Simulation summary

Crystal & Symmetry & System & Method & Ionization potential [eV] & measured \\
\hline
gold copper indium oxide (AuCuIn2O4) & C2/m & (010) face, 5.0 Å slab & PBEsol & 4.63 & - \\
monoclinic ZrO2 & P21/c & (001) surface, 10.4 Å film & PBEsol & 7.06 & - \\
3C-gallium phosphide(110) surface & - & 7.7 Å slab & rSCAN & 5.71 & ionisation energy = 6.01 eV ((110) face) \\
matlockite-type BaFI & P4/nmm & (100) surface, 6.9 Å film & PBEsol & 4.83 & - \\
wurtzite InP & P63mc & (10-10) surface, 14.6 Å film & PBEsol+D3(BJ) & 5.17 & InP (F-43m): ionisation energy = 5.7 eV (photoemission threshold) \\
titanium dioxide(B) & - & (100) face, 11.7 Å slab & LAK & 7.93 & TiO2 (anatase, I41/amd): ionisation energy = 7.3 eV (valence band maximum relative to vacuum) \\
GeBi2Te4 & R-3m & freestanding sheet, 2-layer stack & HSE03 & 5.09 & - \\
V3ReS8 & - & sheet & r2SCAN & 6.20 & - \\